| crystal | space group | case | functional | remark | result | measured |
|---|---|---|---|---|---|---|
| Mn2CoSn | F-43m | - | TM | - | ΔH_f 0.00 eV atom⁻¹ | - |
| In2Al2N3P | P3m1 | - | r2SCAN+SOC | - | ΔH_f -0.55 eV atom⁻¹ | - |
| Ba2Sr2Zn4Si3Ge | I4mm | - | HSE06 | doubtful | density of states N(E) averaged over approximately E_F ± 0.4 eV 0.132 states/eV per atom | - |
| ScPt7 | Fm-3m | - | HSE06 | - | cell volume per atom 15.4 Å³ per atom | - |
| AgBS2 | I-42d | - | GGA-PBEsol | - | orientationally averaged effective hole mass (harmonic average) 0.704 m_e; arithmetic mean of the Voigt and Reuss shear moduli 24.00 GPa; Hill-averaged Young's modulus 66.92 GPa; elastic stiffness constant C11 154.5 GPa; elastic stiffness constant C12 92.51 GPa | - |
| Ca2PdAl3 | R-3m | - | r2SCAN+SOC | - | ΔH_f -0.57 eV atom⁻¹ | - |
| SrSnCl6 | Fm-3m | - | GGA-PBEsol | - | cell volume per atom 36.9 Å³ per atom | - |
| In3NPAs | P3m1 | at 4 GPa | LDA | - | density of states N(E) averaged over approximately E_F ± 0.2 eV 0.116 states/eV per atom | - |
| TaIr3Al2 | P4/mmm | - | SevenNet-0 (machine-learned potential) | - | arithmetic mean of the Voigt and Reuss shear moduli 51.68 GPa; Hill-averaged Young's modulus 145.1 GPa; elastic stiffness constant C11 344.3 GPa; elastic stiffness constant C12 226.4 GPa; elastic stiffness constant C13 236.3 GPa; elastic stiffness constant C33 247.2 GPa | - |
| BaS3 | Aea2 | - | PBEsol+D3 | - | cell volume per atom 26.6 Å³ per atom | BaS3 (P21212): volume = 24.16 Å³/atom (diffraction) |
| HfPt3 | Pm-3m | on the lattice of VPt3 | MACE-MPA-0 (machine-learned potential) | without LO-TO splitting | maximum zone-center phonon frequency (no LO-TO splitting) 205 1/cm | - |
| MgZnO2 | P4/nmm | -1% biaxial strain in the (001) plane | rigid-ion Morse (force field) | - | cell volume per atom 9.2 Å³ per atom | - |
| In3Ga5P2As6 | R3m | at 1 GPa | HSE06 | - | cell volume per atom 24.0 Å³ per atom | - |
| B5N3P2 | Imm2 | - | PET-MAD-S 1.6 (machine-learned potential) | - | cell volume per atom 8.0 Å³ per atom | - |
| Si7C | I-42m | - | r²SCAN | - | cell volume per atom 17.1 Å³ per atom | - |
| BaSrZnSb2 | Cmc21 | - | HSE06 | without LO-TO splitting | maximum zone-center phonon frequency (no LO-TO splitting) 158 1/cm | - |
| TiVAlN | P-6m2 | on the lattice of TiTaAlN | HSE06 | - | density of states N(E) averaged over approximately E_F ± 0.2 eV 0.532 states/eV per atom | - |
| AlSiSe | R-3m | - | LDA | - | cell volume per atom 23.0 Å³ per atom | - |
| Nb4Co3Ir | I4/mmm | -4.5% uniaxial strain along [110] | HSE06 | without LO-TO splitting | maximum zone-center phonon frequency (no LO-TO splitting) 282 1/cm | - |
| HfAuIn | F-43m | - | PET-OMAD-S (machine-learned potential) | - | ΔH_f -0.43 eV atom⁻¹ | - |
| Ba3Sc2S6 | I4/mmm | - | r²SCAN | - | theoretical bandgap energy 1.39 eV | - |
| Ag4Al3 | Immm | -2% biaxial strain in the (001) plane | GGA-PBEsol | - | cell volume per atom 15.7 Å³ per atom | - |
| WP | P-6m2 | - | HSE12s | - | theoretical bandgap energy 0.00 eV | WP (B31, Pnma): band gap = 0 eV (a metal, no gap) |
| HgZnSe2 | Pmc21 | - | MACE-MPA-0 (machine-learned potential) | - | lowest optical-branch frequency at the BZ center (negative for an imaginary mode) 23.85 1/cm | - |
| CoPtGe | F-43m | on the lattice of RhPtGe | optB86b-vdW | doubtful | magnetization M 0.00 Bohr magnetons per atom | - |
| Ag2CdGeS4 | I-42m | -1% uniaxial strain along [100] | HSE06 | - | cell length c 11.82 Å; calculated density 4.730 g cm⁻³; average nearest-neighbor distance ⟨d_NN⟩ 2.356 Å; shortest S nearest-neighbour distance 2.232 Å; d_max from S to its first coordination shell 2.566 Å; average lateral strain 0.407 % | unstrained Ag2CdGeS4 (orthorhombic, Pmn2_1, Pmn21): density = 4.8334 g/cm³ (X-ray density) |
| TaNbMoP3 | Cm | - | PET-MAD-S 1.6 (machine-learned potential) | without LO-TO splitting | maximum zone-center phonon frequency (no LO-TO splitting) 382 1/cm | - |
| HfAl2Si | I4/mmm | - | SevenNet-l3i5 (machine-learned potential) | - | cell volume per atom 16.7 Å³ per atom | - |
| Pb5SSe2Te2 | R-3m | - | r²SCAN | without LO-TO splitting | maximum zone-center phonon frequency (no LO-TO splitting) 197 1/cm | - |
| K2SnH6 | P-3m1 | - | r2SCAN+D3(BJ) | - | orientationally averaged effective hole mass (harmonic average) 0.765 m_e | - |
| PbS | R3m | - | vdW-DF-C09 | - | theoretical bandgap energy 1.44 eV | PbS (phase not stated): band gap = 0.41 eV (bulk crystal) |
| Ca2AuCu | Fm-3m | - | vdW-DF2 | doubtful: it includes the strain energy of another functional's geometry | ΔH_f -0.65 eV atom⁻¹ | - |